According to DFT (LDA), the Ni-Cu-Al compound Ni2CuAl4 (Cm) has a mean density of states in a window of roughly ±0.4 eV centred on E_F of 0.420 states/eV per atom.
According to hybrid DFT (HSE06), an arsenic substitutional on phosphorus (site 3 of 7) in gallium aluminum phosphide (Ga6AlP7) (R3m) (substituted fraction x = 1/21) has a calculated largest eigenvalue gap in the neighborhood of the Fermi level of 2.206 eV and a calculated energy gap between occupied and unoccupied states of 2.206 eV.
According to r2SCAN+rVV10, a silver substitutional on aluminum in Mn-Fe-Al compound MnFe2Al (Fm-3m) (substituted fraction x = 1/8) (remark: not the ground state) has a mean density of states in a window of roughly ±0.4 eV centred on E_F of 0.939 states/eV per atom, an electron spin polarization in an energy window around E_F of -47.20 %, a cell spin magnetic moment of 62.96 Bohr magnetons and a largest atomic spin magnetic moment of 2.881 Bohr magnetons.
At the hybrid DFT (HSE06) level, a neutral P vacancy (site 3 of 7) in In7AlP7As (Pm) (32-atom cell) (remark: doubtful) shows a cell spin magnetic moment of 0.000 Bohr magnetons and a largest atomic spin magnetic moment of 0.000 Bohr magnetons.
According to TM, Ag2FeSnSe2S2 (Pc) (remark: not the ground state) has a largest atomic spin magnetic moment of 3.178 Bohr magnetons.
According to PET-OMat-S (machine-learned potential), a tungsten substitutional on iron (site 5 of 7) in Fe-Co-Pt-Ni compound Fe11Co2Pt2Ni (Pmm2) (substituted fraction x = 1/22) (remark: doubtful: it relaxed to a cell whose proportions differ from the given one's by over 8%) has a substitution energy E_sub of 0.72 eV.
At the PET-MAD-S 1.6 (machine-learned potential) level, Pb3Sn2S2Se3 (R3m) shows a ΔE_f of -0.58 eV/atom.
According to DFT (r2SCAN), the (101) surface plane of barium strontium bismuth oxide (Ba2Sr4Bi3O2) (I4/mmm) (9.9 Å thick layer) has a mean density of states in a window of roughly ±0.2 eV centred on E_F of 0.722 states/eV per atom.
At the SevenNet-l3i5 (machine-learned potential) level, BaMnP2Se8 (P-3) shows a VRH shear modulus G of 7.64 GPa, a Hill-averaged Young's modulus of 17.05 GPa, an elastic stiffness c11 of 21.68 GPa, an elastic stiffness c12 of 3.42 GPa, an elastic stiffness c13 of 0.43 GPa and an elastic stiffness c33 of 15.88 GPa.
At the SevenNet-0+D3(BJ) (machine-learned potential) level, lead manganese bromide (PbMnBr4) (P2/m) shows a bulk modulus of 17 GPa.
According to BLYP, tungsten cobalt germanide (WCoGe) (Pnma) (remark: doubtful: it includes the strain energy of another functional's geometry) has a ΔE_f of 0.21 eV/atom.
According to PBEsol+SOC, a lutetium substitutional on strontium in strontium cerium iodide (SrCeI4) (C2/c) (substituted fraction x = 1/4) has a mean density of states in a window of roughly ±0.4 eV centred on E_F of 1.321 states/eV per atom, a cell spin magnetic moment of 5.42 Bohr magnetons, a largest atomic spin magnetic moment of 1.132 Bohr magnetons and a largest orbital moment magnitude on any atom of 1.000 Bohr magnetons.
According to rVV10, an isolated sheet of indium bismuth sulfide (InBiS) (C2/m) (2 monolayers) has a hole effective mass m_h* harmonically averaged over directions of 0.143 m0.
According to r2SCAN+rVV10, the (110) surface of Hf4ZrCo5 (P4/mmm) (8.8 Å film) has a work function Φ of 4.14 eV.
At the hybrid DFT (HSE06) level, the (110) surface of CuBO2 (I-42d) (12.2 Å film) shows an electron affinity χ of 2.80 eV.
At the hybrid DFT (HSE06) level, the (010) surface plane of magnesium beryllium cadmium telluride (MgBeCd2Te4) (Cm) (8.8 Å thick layer) shows a calculated band gap of 2.71 eV.
According to rVV10, Bi substituting for Pb (site 1 of 4) in Pb4S3Te (Pm) (1 in 16) has a substitution energy E_sub of 0.83 eV.
At the N12 level, a phosphorus substitutional on sulfur in titanium sulfide (Ti3S) (Cmcm) (substituted fraction x = 1/6) shows a substitution energy E_sub of -0.45 eV.
At the AM05+SOC level, MoSi2-type Au2Al shows a mean density of states in a window of roughly ±0.4 eV centred on E_F of 0.236 states/eV per atom.
According to hybrid DFT (HSE06), a nitrogen substitutional on oxygen (site 5 of 7) in lanthanum titanium oxide (LaTi3O7) (P21/m) (substituted fraction x = 1/28) (remark: doubtful: the cell isn't fully relaxed) has a substitution energy E_sub of 2.57 eV.
At the DFT (PBEsol) level, lanthanum palladium platinum silicide (La2Pd5PtSi) (Cm) shows a calculated band gap of 0.00 eV.
At the PET-OMat-S+D3(BJ) (machine-learned potential) level, a neutral platinum monovacancy in pyrite-type PtP2 (in the phosphorus-rich limit, using a cell of 24 atoms) shows an E_f of 3.99 eV.
According to DFT (LDA), a tin substitutional on lead (site 1 of 8) in Pb8S3Se3Te2 (Pm) (substituted fraction x = 1/16) has a calculated largest eigenvalue gap in the neighborhood of the Fermi level of 0.317 eV and a calculated energy gap between occupied and unoccupied states of 0.317 eV.
According to r2SCAN+D3(BJ), a neutral nitrogen monovacancy (site 2 of 5) in gallium aluminum nitride (GaAl4N5) (Cm) (50-atom supercell, referenced to the pure elements) (remark: doubtful: it includes the strain energy of another functional's geometry) has an E_f of 5.26 eV.
According to DFT (r2SCAN), the (10-10) surface plane of Ni-Au-In compound Ni2AuIn (P6mm) (10.2 Å thick layer) has a surface energy of 1.28 J m-2.
At the r2SCAN+D3(BJ)-ATM level, hafnium selenide (HfSe3) (P21/m) shows a calculated largest eigenvalue gap in the neighborhood of the Fermi level of 0.575 eV and a calculated energy gap between occupied and unoccupied states of 0.575 eV. When it is measured, the band gap is 1.02 eV.
According to DFT (LDA), a sheet of SnTeS4 (C2/m) (3 layers) has a hole effective mass m_h* harmonically averaged over directions of 0.486 m0.
At the vdW-DF-C09 level, a neutral calcium-on-platinum antisite defect in Ca-Pt-Cu compound Ca2Pt3Cu (R-3m) (24-site supercell) shows a mean density of states in a window of roughly ±0.4 eV centred on E_F of 0.421 states/eV per atom.
At the HISS level, the (110) surface of Sc2ZrPd (P4/mmm) (11.6 Å film) (remark: doubtful: it includes the strain energy of another functional's geometry) shows a surface energy of 1.34 J m-2.
At the rev-vdW-DF2 level, the (110) surface plane of Mg-Pt compound MgPt8 (I4/mmm) (5.9 Å thick layer) shows a work function Φ of 5.76 eV.
According to DFT (PBEsol), the (111) surface plane of magnesium rhodium carbide (Mg2Rh6C) (Fm-3m) (18.1 Å thick layer) has a mean density of states in a window of roughly ±0.2 eV centred on E_F of 0.773 states/eV per atom.
At the hybrid DFT (HSE06) level, the (010) surface of Li3OsO4 (C2/m) (5.8 Å film) (remark: not the ground state) shows a largest atomic spin magnetic moment of 1.533 Bohr magnetons.